According to DFT (PBE), FeCo2Ni (space group Cmmm) (under biaxial strain of -0.5% in the (001) plane) has a unit-cell edge length a of 4.970 Å, a b-axis length of 7.101 Å, a c-axis lattice parameter of 2.498 Å, a mass density of 8.755 g cm⁻³, a nearest-neighbor distance averaged over all atoms of 2.485 Å and a shortest Fe nearest-neighbour distance of 2.485 Å.

At the DFT (PBEsol) level, MgZn2O3 (space group P3m1) (under biaxial strain of -1% in the (0001) plane) shows a unit-cell edge length a of 3.220 Å, a c-axis lattice parameter of 15.64 Å, a mass density of 4.803 g cm⁻³, a nearest-neighbor distance averaged over all atoms of 1.963 Å, a shortest Zn nearest-neighbour distance of 1.965 Å and a longest Zn bond length in the first coordination shell of 1.976 Å.

According to DFT (PBE), HfZrGe2O8 (space group I-4) has a unit-cell edge length a of 4.905 Å, a c-axis lattice parameter of 10.66 Å, a mass density of 7.029 g cm⁻³ and a nearest-neighbor distance averaged over all atoms of 1.853 Å.

At the DFT (PBEsol) level, Ba2ZrTiS6 (space group P-3m1) shows a unit-cell edge length a of 6.709 Å, a c-axis lattice parameter of 5.968 Å, a mass density of 4.327 g cm⁻³ and a nearest-neighbor distance averaged over all atoms of 2.625 Å.

At the DFT (PBEsol) level, Sn2GeSi3N8 (space group Pm) shows a unit-cell edge length a of 7.987 Å, a b-axis length of 3.093 Å, a c-axis lattice parameter of 8.002 Å, a mass density of 4.806 g cm⁻³, a nearest-neighbor distance averaged over all atoms of 1.791 Å and a cell angle beta (conventional cell) of 117.8 degrees.

At the DFT (PBEsol) level, Na2NbNO6 (space group R32) (at 10 GPa) shows a unit-cell edge length a of 5.244 Å, a c-axis lattice parameter of 14.25 Å, a mass density of 3.653 g cm⁻³, a nearest-neighbor distance averaged over all atoms of 1.644 Å, a shortest Na nearest-neighbour distance of 2.147 Å and a longest Na bond length in the first coordination shell of 2.147 Å.

At the DFT (PBEsol) level, Ta2WMo2C5 (space group P3m1) shows a unit-cell edge length a of 2.941 Å, a c-axis lattice parameter of 14.18 Å, a mass density of 12.46 g cm⁻³, a nearest-neighbor distance averaged over all atoms of 2.192 Å, a shortest C nearest-neighbour distance of 2.165 Å and a longest C bond length in the first coordination shell of 2.272 Å.

According to DFT (PBEsol), HfZr3O8 (space group Pmm2) (uniaxial [010] strain of +1%) has a unit-cell edge length a of 3.558 Å, a b-axis length of 7.226 Å, a c-axis lattice parameter of 5.161 Å, a mass density of 7.261 g cm⁻³, a nearest-neighbor distance averaged over all atoms of 2.070 Å and a shortest Hf nearest-neighbour distance of 2.058 Å.

According to DFT (PBE), Pb2LaTaO6 (space group Pmm2) (1.5 GPa) has a unit-cell edge length a of 3.988 Å, a b-axis length of 8.029 Å, a c-axis lattice parameter of 5.487 Å, a mass density of 7.847 g cm⁻³, a nearest-neighbor distance averaged over all atoms of 2.095 Å and an average nearest-neighbor distance at the 5-coordinate La site of 2.324 Å.

At the DFT (PBEsol) level, face-centered cubic Au shows a unit-cell edge length a of 4.078 Å, a mass density of 19.29 g cm⁻³ and a nearest-neighbor distance averaged over all atoms of 2.884 Å. Experimentally, it has a = 4.08 Å (fcc) and a density of 19290 kg/m³ (293 K, pure).

According to DFT (r2SCAN), IrRh (space group Pmmm) (uniaxial [001] strain of -0.5%) has a unit-cell edge length a of 2.709 Å, a b-axis length of 3.838 Å, a c-axis lattice parameter of 8.075 Å, a mass density of 17.51 g cm⁻³, a nearest-neighbor distance averaged over all atoms of 2.685 Å and a shortest Rh nearest-neighbour distance of 2.682 Å.

At the rVV10 level, SbNiS3 (space group C2/m) (1.5 GPa) shows a unit-cell edge length a of 6.729 Å, a b-axis length of 10.69 Å, a c-axis lattice parameter of 6.029 Å, a mass density of 4.651 g cm⁻³, a nearest-neighbor distance averaged over all atoms of 2.379 Å and a shortest S nearest-neighbour distance of 2.326 Å.

At the DFT (PBE) level, rock-salt MgO (uniaxial [111] strain of -1.5%) shows a unit-cell edge length a of 4.239 Å, a mass density of 3.515 g cm⁻³, a nearest-neighbor distance averaged over all atoms of 2.119 Å, a shortest Mg nearest-neighbour distance of 2.119 Å, a longest Mg bond length in the first coordination shell of 2.119 Å and an average Poisson strain of 0.232 %. In experiments on unstrained MgO (periclase, Fm-3m), the density is 3.6 g/cm³ (298 K). In experiments on unstrained MgO (rock salt, Fm-3m), a = 4.2 Å (powder XRD).

At the DFT (PBEsol) level, MoP (space group P-6m2) (at 1.5 GPa) shows a unit-cell edge length a of 3.201 Å, a c-axis lattice parameter of 3.171 Å, a mass density of 7.489 g cm⁻³, a nearest-neighbor distance averaged over all atoms of 2.435 Å, a shortest P nearest-neighbour distance of 2.435 Å and a longest P bond length in the first coordination shell of 2.435 Å. Experimentally, MoP (P-6m2) at ambient pressure has a density of 7.34 g/cm³. Experimentally, MoP (WC type, P-6m2) at ambient pressure has a = 3.23, c = 3.2 Å.

At the DFT (PBEsol) level, μ-Nb6Co7 (under biaxial strain of +3% in the (0001) plane) shows a unit-cell edge length a of 4.952 Å, a c-axis lattice parameter of 25.13 Å, a mass density of 9.053 g cm⁻³, a nearest-neighbor distance averaged over all atoms of 2.487 Å, a shortest Nb nearest-neighbour distance of 2.562 Å and a longest Nb bond length in the first coordination shell of 3.138 Å.

At the DFT (PBEsol) level, SnSiO4 (space group C222_1) (under biaxial strain of -2% in the (001) plane) shows a unit-cell edge length a of 7.047 Å, a b-axis length of 7.069 Å, a c-axis lattice parameter of 7.519 Å, a mass density of 3.738 g cm⁻³, a nearest-neighbor distance averaged over all atoms of 1.695 Å and a shortest O nearest-neighbour distance of 1.645 Å.

According to DFT (PBE), Fe2AuGe2 (space group Pmma) has a unit-cell edge length a of 5.308 Å, a b-axis length of 4.096 Å and a c-axis lattice parameter of 6.938 Å.

According to DFT (PBEsol), Ni6GeSi (space group P4/mmm) (under biaxial strain of -3.6% in the (001) plane) has a unit-cell edge length a of 3.368 Å, a c-axis lattice parameter of 7.246 Å, a mass density of 9.149 g cm⁻³, a nearest-neighbor distance averaged over all atoms of 2.382 Å, a shortest Ge nearest-neighbour distance of 2.382 Å and a longest Ge bond length in the first coordination shell of 2.506 Å.

At the DFT (r2SCAN) level, palladosilicide (Pd2Si) (uniaxial [1-100] strain of +1.2%) shows a unit-cell edge length a of 6.528 Å, a c-axis lattice parameter of 3.483 Å, a mass density of 9.408 g cm⁻³, a nearest-neighbor distance averaged over all atoms of 2.465 Å, a shortest Pd nearest-neighbour distance of 2.411 Å and a longest Pd bond length in the first coordination shell of 2.854 Å. Measurements on unstrained Pd2Si (C22, P-62m) find a = 6.49, c = 3.43 Å. Measurements on unstrained Pd2Si (hexagonal, large cell, P-62m) find a density of 9.46 g/cm³.

According to DFT (PBE), zinc-blende GaBi (space group F-43m) (1 GPa) has a unit-cell edge length a of 6.396 Å, a mass density of 7.075 g cm⁻³, a nearest-neighbor distance averaged over all atoms of 2.770 Å, a shortest Bi nearest-neighbour distance of 2.770 Å, a longest Bi bond length in the first coordination shell of 2.770 Å and a volume change of -2.590 %.

According to DFT (PBE), CaVPt (space group Pbcm) has a unit-cell edge length a of 5.898 Å, a b-axis length of 8.195 Å and a c-axis lattice parameter of 5.172 Å.

At the DFT (PBEsol) level, Sc2AlN3 (space group P-3m1) shows a unit-cell edge length a of 3.078 Å, a c-axis lattice parameter of 14.97 Å, a mass density of 4.296 g cm⁻³, a nearest-neighbor distance averaged over all atoms of 2.155 Å, a shortest N nearest-neighbour distance of 2.103 Å and a longest N bond length in the first coordination shell of 2.208 Å.

According to DFT (PBEsol), rock-salt LuBi has a unit-cell edge length a of 6.132 Å, a mass density of 11.06 g cm⁻³, a nearest-neighbor distance averaged over all atoms of 3.066 Å, a shortest Bi nearest-neighbour distance of 3.066 Å and a longest Bi bond length in the first coordination shell of 3.066 Å. Measurements on it find a = 6.16 Å.

According to DFT (r2SCAN), La3NbO7 (space group Cmcm) has a unit-cell edge length a of 11.18 Å, a b-axis length of 7.556 Å, a c-axis lattice parameter of 7.778 Å, a mass density of 6.282 g cm⁻³, a nearest-neighbor distance averaged over all atoms of 2.159 Å and a shortest O nearest-neighbour distance of 1.992 Å. When it is measured, a = 11.167, b = 7.629, c = 7.753 Å (diffraction, on the paper's own axes).